Simulation summary

Q: What does r²SCAN give for rhombohedral InGaO3 (R3c)?
A: The average volume per atom is 11.0 A^3/atom.
As measured, InGaO3 (P63/mmc) has a volume of 11.42 Å³/atom (diffraction).

Task: estimate the HSE result for cubic SrRu2H6 (Fd-3m).
Answer: average volume per atom 8.9 A^3/atom